According to DFT (PBEsol), TiTaC2 (R-3m) has a lowest zone-center optical phonon frequency (negative if imaginary) of 192.5 cm-1.

According to DFT (PBE), Mn2P2S3Se3 (R3) (+3% biaxial strain in the (0001) plane) has a magnetic moment per atom of 0.00 Bohr magnetons per atom.

According to DFT (PBE), AlB5P6 (Cm) (+1.6% [100] uniaxial strain) has a volume of 13.3 A^3/atom.

According to DFT (PBE), Cu2MnSnSe4 (Pmm2) has a magnetic moment per atom of 0.57 Bohr magnetons per atom.

At the PET-OMat-S (machine-learned potential) level, RuCoNiSi6 (P3m1) (-0.75% uniaxial strain along [0001]) shows a volume of 13.8 A^3/atom.

At the LAK level, Al2B4N3Sb3 (Amm2) shows an average DOS within approximately ±0.4 eV of the Fermi level of 0.179 states/eV per atom.

At the DFT (PBEsol) level, zinc-blende InP (F-43m) (biaxial ε∥ = -4.5%, (001) plane) shows a volume of 24.3 A^3/atom. When unstrained InP (F-43m) is measured, the volume is 25.41 Å³/atom (diffraction).

At the DFT (PBEsol) level, rock-salt BaS (Fm-3m) (uniaxial [001] strain of +2%, laterally clamped) shows a mean nearest-neighbour distance of 3.171 angstrom, a shortest S–neighbor distance in the first coordination shell of 3.171 angstrom and a longest S–X distance (X = first-shell neighbor) of 3.235 angstrom.

According to r2SCAN meta-GGA, Al2Se3 (R3) ((0001)-plane biaxial strain: +2.25%, cell clamped out of plane) has a calculated minimum direct band gap of 1.459 eV. In experiments on unstrained Al2Se3 (defect wurtzite, P63mc), the band gap is 3.1 eV (300 K).

According to PBE+U, SnV3O4F6 (Fm-3m) has a unit cell dimension a of 10.43 angstrom.

According to DFT (PBE), CoCuAl (F-43m) (biaxial ε∥ = +0.5%, (111) plane) has a volume of 14.2 A^3/atom.

According to PET-OMat-S (machine-learned potential), CsMnAs (P4/nmm) has a volume of 35.5 A^3/atom.

At the DFT (PBE) level, Fe2Ni2O (Cmmm) (+0.75% [001] uniaxial strain) shows an average DOS within approximately ±0.2 eV of the Fermi level of 0.648 states/eV per atom, a degree of spin polarisation around EF of -61.90 % and a largest local magnetic moment (spin contribution) of 2.936 Bohr magnetons.

According to DFT-LDA, CaPb2PSb (P3m1) (on the lattice of CaCd2PSb) has a calculated E_gap of 0.00 eV.

At the DFT (PBE) level, Pt2GePb (Pmn21) shows a density of 14.29 g/cm^3, a mean nearest-neighbour distance of 2.656 angstrom, a unit cell dimension a of 3.731 angstrom, a b-axis lattice constant of 6.661 angstrom, a c-axis lattice parameter of 6.266 angstrom and a ⟨dNN⟩ (Pb site, 6-fold coordination) of 2.916 angstrom.

At the SCAN level, Pt3Fe (Pm-3m) (in the unit cell of Ni3Fe) shows a magnetic moment per atom of 0.98 Bohr magnetons per atom. Measurements on unstrained Fe0.25Pt0.75 (alloy, Fm-3m) find a saturation moment per atom of 0.94 μB (4.2 K, magnetization).